crystal, symmetry, case, functional, remark, result, experimental value
HfTiW4, F-43m, under +1.5% shear between [001] and [110], optB88-vdW, -, N(E) within ~0.2 eV of EF 0.450 states/eV per atom, -
HfTiSiGe, Pm, -3% biaxial strain in the (001) plane, PBE, -, N(E) within ~0.2 eV of EF 0.357 states/eV per atom, -
InSbSe2Te, -, sheet, HSE06, -, calculated minimum vertical band gap 1.640 eV, -
Pb2NbTiO6, R3m, -, SevenNet-l3i5 (machine-learned potential), without LO-TO splitting, ω_max(Γ) 681 cm-1, -
Sr2TiTaO6, P4/mmm, uniaxial strain ∥ [100]: -1.5%, PBE, -, c-axis length 8.062 Å; theoretical density 6.479 g/cm³; mean nearest-neighbour distance 2.136 Å; shortest center-to-vertex distance in the Sr coordination polyhedron 2.709 Å; first-shell Sr bond distance (max.) 2.965 Å; mean lateral strain ε_lat 0.324 %, -
Ca2MnFeSi2, P-4m2, +2.25% shear strain between [001] and [100], SevenNet-0 (machine-learned potential), -, strain energy 0.952 meV per atom; τ 0.689 GPa, -
L12 Pd3Fe, -, -, PBE, -, N(E) within ~0.2 eV of EF 0.915 states/eV per atom; mean carrier speed at the Fermi energy 2.941 10⁵ m/s; electron spin polarization in an energy window around EF -50.33 %; G_Hill 66.58 GPa; modulus of elasticity (Hill average) 176.5 GPa; elastic stiffness coefficient c11 224.0 GPa, "C11 = 206 GPa (L12 ordered (Cu3Au type), 80 K)"
Ga2AlPAs2, P3m1, -, MACE-MPA-0 (machine-learned potential), -, atomic volume 22.6 Å³/atom, -
SiO2, Imma, "+1.6% equibiaxial strain in (100), other strain components zero", Tersoff (force field), -, minimum optical phonon frequency ω_min at the Γ point (imaginary modes negative) -162.1 cm-1, -
BeHgZn6S8, P3m1, -, PET-MAD-S 1.6 (machine-learned potential), without LO-TO splitting, ω_max(Γ) 612 cm-1, -
B20 FeSi, -, uniaxial strain ∥ [001]: -2%, PBE, without LO-TO splitting, ω_max(Γ) 477 cm-1, "unstrained FeSi (cubic B20, P213): highest zone-centre phonon = 436 cm⁻¹ (Raman scattering)"
PdNi3Ge4, Pm, uniaxial strain ∥ [010]: +3%, PBE, -, length of lattice vector a 5.447 Å; unit-cell edge length b 3.625 Å; c-axis length 5.907 Å; theoretical density 8.159 g/cm³; mean nearest-neighbour distance 2.398 Å; shortest center-to-vertex distance in the Ni coordination polyhedron 2.334 Å, -
cubic perovskite SrCoO3, Pm-3m, -3% biaxial strain in the (001) plane, PBEsol, -, N(E) within ~0.2 eV of EF 0.626 states/eV per atom; electron spin polarization in an energy window around EF -74.01 %; highest spin moment of any atom 1.799 Bohr magnetons; strain energy 13.93 meV per atom; half-trace of the in-plane stress tensor (compression negative) -7.830 GPa, "unstrained SrCoO3 (cubic perovskite, Pm-3m): ordered moment = 2.1 μB (polycrystal, for Co, electrochemical synthesis)"
AlBNP, P-6m2, on the lattice of AlBNAs, PET-OMAD-S+D3(BJ) (machine-learned potential), -, minimum optical phonon frequency ω_min at the Γ point (imaginary modes negative) 70.53 cm-1, -
LaLuIn2O6, R32, lattice fixed to that of LaBiIn2O6, PBEsol, -, minimum optical phonon frequency ω_min at the Γ point (imaginary modes negative) -161.2 cm-1, -
HfSiO4, F-43m, -, PBE, -, minimum optical phonon frequency ω_min at the Γ point (imaginary modes negative) 51.93 cm-1; ε∞ (isotropic average) 2.233, HfSiO4 (phase not stated): electronic permittivity = 3.8
Fe3Ag2Co3Ga2, P4mm, -, MACE-MPA-0 (machine-learned potential), without LO-TO splitting, ω_max(Γ) 236 cm-1, -
KNbO3, Pm-3m, -, MACE-MPA-0+D3(BJ) (machine-learned potential), -, structural energy difference relative to the P4mm form 6.06 meV per atom, -
AsSbSTe2, -, sheet, HSE03, doubtful, ionisation energy 5.96 eV, -
GdOBr, P4/nmm, -, SevenNet-l3i5+D3(BJ) (machine-learned potential), without LO-TO splitting, ω_max(Γ) 487 cm-1, -
Al3N2P, P3m1, -, LDA, -, N(E) within ~0.4 eV of EF 0.108 states/eV per atom, -
Pt4Pd3NiSi8, Pm, -, r2SCAN, -, shortest center-to-vertex distance in the Ni coordination polyhedron 2.342 Å; first-shell Ni bond distance (max.) 2.877 Å, -
Ta2ZnSn, Pmmm, +0.8% (001) biaxial strain, LDA, -, N(E) within ~0.2 eV of EF 0.553 states/eV per atom, -
Nb2TaMoP4, P-6m2, -, PW91, -, calculated energy band gap 0.00 eV, -
PdCo5, P-6m2, -2.4% (11-20) biaxial strain, PBE, -, N(E) within ~0.2 eV of EF 0.906 states/eV per atom; electron spin polarization in an energy window around EF -65.79 %; highest spin moment of any atom 1.743 Bohr magnetons; half-trace of the in-plane stress tensor (compression negative) -8.252 GPa, -
AlSb, F-43m, -, MACE-MPA-0+D3(BJ) (machine-learned potential), -, empirical-model Hv 3.841 GPa; aggregate compressional wave velocity VP 4.734 km s⁻¹; transverse elastic wave velocity in the polycrystal 2.441 km s⁻¹; θD from the mean sound velocity 265.1 K, "Knoop hardness = 4 GPa, longitudinal speed of sound = 4.91 km/s, transverse speed of sound = 2.84 km/s, Debye temperature = 292 K (zincblende, 300 K)"
Sn3ZnO4, R3m, -, rev-vdW-DF2, -, theoretical density 5.931 g/cm³; mean nearest-neighbour distance 2.153 Å; length of lattice vector a 3.741 Å; c-axis length 33.65 Å; mean distance d_avg of the 2 nearest atoms from the Zn site 2.095 Å, -
Ti3Pt2CuAl6, Imm2, +2% (010) biaxial strain, PET-OMAD-S (machine-learned potential), -, atomic volume 15.1 Å³/atom, -
YGaAl2N4, P-42m, -, r2SCAN, -, calculated minimum vertical band gap 3.104 eV, -
Tl2Y2S3O, Pm, -, PBE, doubtful, effective mass of electrons 0.67 m₀, -
PtNiSn2, P-3m1, -, vdW-DF, -, formation enthalpy -0.27 eV atom⁻¹, -
zinc-blende InP, F-43m, uniaxial strain ∥ [110]: -0.5%, GW (G0W0@PBE), -, calculated energy band gap 1.27 eV, unstrained InP (F-43m): band gap = 1.35 eV (300 K)